Simulation summary

Calculations on cubic perovskite barium stannate with HSE06@PBE yield a calculated direct gap Eg,dir of 2.983 eV. Measurements on it find a smallest direct gap of 3.57 eV (cubic perovskite, single crystal, 300 K, STEM-EELS).
With PET-OMat-S (machine-learned potential), we obtain for WHf3O8 (Cmmm) (remark: without LO-TO splitting) an ω_max(Γ) of 773 cm^-1.
With GGA-PBEsol, we obtain for In₃P₂Sb (Imm2) an arithmetic mean of the Voigt and Reuss shear moduli of 27.59 GPa, a polycrystalline Young's modulus (Hill) of 71.25 GPa, an isotropic Poisson ratio (VRH) of 0.291, a Vickers hardness (empirical model) of 4.166 GPa, a polycrystalline P-wave velocity of 4.249 km s⁻¹ and a transverse sound velocity vt of the polycrystalline aggregate of 2.305 km s⁻¹.
With r2SCAN+D3(BJ), we obtain for GaAlAs2 (Cm) (P3m1 order) (remark: doubtful: it includes the strain energy of another functional's geometry) an energy per atom referenced to the Pmn21 atomic arrangement of -0.176 meV atom⁻¹.
Calculations on La4SbP3 (Pm-3m) with PET-MAD-S 1.6 (machine-learned potential) (remark: without LO-TO splitting) yield an ω_max(Γ) of 184 cm^-1.
With GGA-PBE, we obtain for Ca₂ScTaO₆ (Pmm2) a cell volume per atom of 13.5 Å³ per atom.
Calculations on Sn2Ge3SiN8 (Cm) (-2.4% uniaxial strain along [001]) with GGA-PBEsol yield an electron band mass of 0.19 mₑ.
With GGA-PBE, we obtain for YbScSi2 (Amm2) a lowest q = 0 optical phonon frequency ν_opt (minus sign if imaginary) of 130.5 cm^-1.